Computed values

With DFT-PBEsol, we obtain for ScBi2FeO6 (R3) a cell length a of 5.644 Å, a cell parameter along the c axis of 14.07 Å, a mass density of 7.891 g/cm3 and a ⟨dNN⟩ of 2.060 Å. With MACE-MPA-0 (machine-learned potential), we obtain for BiIn3O6 (#146) (ε_biax = +2.4% in the (11-20) plane, all other strains zero) an energy relative to the unstrained structure of 13.47 meV/atom and an avg. in-plane stress (+ = tension) of 6.065 GPa. With MACE-MPA-0 (machine-learned potential), we obtain for Ga5InN6 (#146) (remark: without LO-TO splitting) a highest Γ-point phonon frequency of 662 1/cm. With DFT-PBEsol, we obtain for AuNiSe2 (#38) (pressurized to 4.5 GPa) a mean atomic volume of 19.4 Å³/atom. With revPBE, we obtain for YSc4GaN6 (#5) a hole effective mass (harmonic mean over directions) of 0.399 m₀. Calculations on AgSbSe2 (#166) (at the lattice parameters of AgAsSe2) with LDA (VWN) yield an electronic DOS in a window of about ±0.2 eV centered on the Fermi energy of 0.204 states/eV per atom and a mean Fermi speed of 6.322 10⁵ m/s. Calculations on B1 SiC with DFT-r2SCAN yield a mean atomic volume of 8.2 Å³/atom. Experimentally, SiC (R3m) has a volume of 10.33 Å³/atom (diffraction). With DFT-r2SCAN, we obtain for Ni4AgCuSn2 (#6) (+1.5% shear deformation between [001] and [010]) an electronic DOS in a window of about ±0.2 eV centered on the Fermi energy of 0.570 states/eV per atom. Calculations on In3Cu5O4 (#8) (pressurized to 7.5 GPa) with DFT-r2SCAN (remark: doubtful) yield an electronic DOS in a window of about ±0.4 eV centered on the Fermi energy of 0.161 states/eV per atom. With DFT-PBEsol, we obtain for SrAlGeH (#156) a Debye temperature derived from elastic moduli of 392.2 K. Calculations on Pb2SnSeTe2 (#8) ((100) plane strained biaxially by -2.25%) with DFT-PBEsol yield an energy relative to the unstrained structure of 5.984 meV/atom and an avg. in-plane stress (+ = tension) of -1.363 GPa. With rev-vdW-DF2, we obtain for PtNi7Si4 (#164) (pressurized to 5 GPa) an electronic DOS in a window of about ±0.4 eV centered on the Fermi energy of 0.485 states/eV per atom. With MACE-MPA-0 (machine-learned potential), we obtain for SnO2 (#61) a K0 of 152 GPa. In the lab, SnO2 (P42/mnm) shows a bulk modulus of 212.3 GPa (single crystal, 298 K, ultrasonic pulse superposition). With SCAN, we obtain for GaAl2As3 (#63) an electronic DOS in a window of about ±0.4 eV centered on the Fermi energy of 0.305 states/eV per atom. With DFT-PBEsol, we obtain for BaSrPt2As2 (#164) (uniaxial strain ∥ [11-20]: -1%) an average Poisson strain of 0.366 %. Calculations on Ca2PF (#164) with DFT-PBEsol yield a calculated minimum direct band gap of 0.418 eV.